DFT results

[GGA-PBEsol] rhombohedral lanthanum vanadium trioxide (R-3c), +1.5% shear strain between [11-20] and [1-100]: DOS near EF (about ±0.2 eV) = 0.562 states/eV per atom, near-EF spin polarization = 94.11 %, maximum site-projected spin moment = 1.713 Bohr magnetons [experiment: unstrained LaVO3 (phase not stated): ordered moment 1.3 μB (for V, C-type antiferromagnetic phase, approximate)]
[rigid-ion Morse (force field)] tetragonal barium metatitanate (P4mm), -1% uniaxial strain along [001] (remark: doubtful): volume = 13 Å3/atom [experiment: unstrained BaTiO3 (P4mm): volume 12.86 Å³/atom (diffraction)]